LiGaAs (space group P63/mmc); DFT-PBEsol; ρ_calc 4.979 g cm⁻³; average distance from each atom to its closest neighbor 2.690 Å; lattice parameter along the a axis 4.581 Å; c 5.564 Å; average As-site bond length (7 nearest neighbors) 2.782 Å
CaRh2P2 (space group I4/mmm); DFT-PBEsol; ρ_calc 6.681 g cm⁻³; average distance from each atom to its closest neighbor 2.450 Å; lattice parameter along the a axis 3.981 Å; c 9.653 Å; average P-site bond length (5 nearest neighbors) 2.347 Å [expt.: a = 4.018, c = 9.655 Å (ThCr2Si2-type collapsed tetragonal, single crystal, X-ray diffraction)]
RuSi (space group P63/mmc); DFT-PBEsol; ρ_calc 7.699 g cm⁻³; average distance from each atom to its closest neighbor 2.411 Å; lattice parameter along the a axis 3.296 Å; c 5.921 Å; shortest distance between ruthenium and a neighbouring atom 2.411 Å [expt.: RuSi (cubic): density = 8.246 g/cm³]
IrAgCu2 (space group I-4m2); DFT-PBEsol; ρ_calc 13.20 g cm⁻³; average distance from each atom to its closest neighbor 2.625 Å; lattice parameter along the a axis 3.712 Å; c 7.801 Å; average Ir-site bond length (12 nearest neighbors) 2.670 Å
L12 scandium trialuminide (space group Pm-3m); DFT-PBEsol; ρ_calc 3.099 g cm⁻³; average distance from each atom to its closest neighbor 2.879 Å; lattice parameter along the a axis 4.071 Å; average Sc-site bond length (12 nearest neighbors) 2.879 Å [expt.: density = 3.032 g/cm³ (X-ray density), a = 4.103 Å (L12 ordered cubic, 300 K)]
GaB3As4 (space group P-43m); DFT-PBEsol; ρ_calc 5.306 g cm⁻³; average distance from each atom to its closest neighbor 2.150 Å; lattice parameter along the a axis 5.010 Å; average distance d_avg from Ga to the 4 nearest atoms 2.311 Å; average distance d_avg from B to the 4 nearest atoms 2.126 Å
In2PAs (space group P-4m2); DFT-PBEsol; ρ_calc 5.213 g cm⁻³; average distance from each atom to its closest neighbor 2.575 Å; lattice parameter along the a axis 4.229 Å; c 5.977 Å; average As-site bond length (4 nearest neighbors) 2.619 Å
rock-salt lithium bromide; DFT-PBEsol; ρ_calc 3.643 g cm⁻³; average distance from each atom to its closest neighbor 2.705 Å; lattice parameter along the a axis 5.410 Å; average Br-site bond length (6 nearest neighbors) 2.705 Å [expt.: density = 3464 kg/m³ (298 K), a = 5.501 Å (298 K)]